Simulation summary

We ran PBE on the (10-10) Ta2HfC3 surface (P-3m1) (8.3-Å-thick slab) and found that its work function is 4.52 eV. As measured, the (110) surface of Al (Fm-3m) has a work function of 4.3 eV (fcc, (110) face, ultraviolet photoemission). We ran rSCAN on the (110) aluminum surface (Fm-3m) (17.0-Å-thick slab) and found that its work function is 4.12 eV.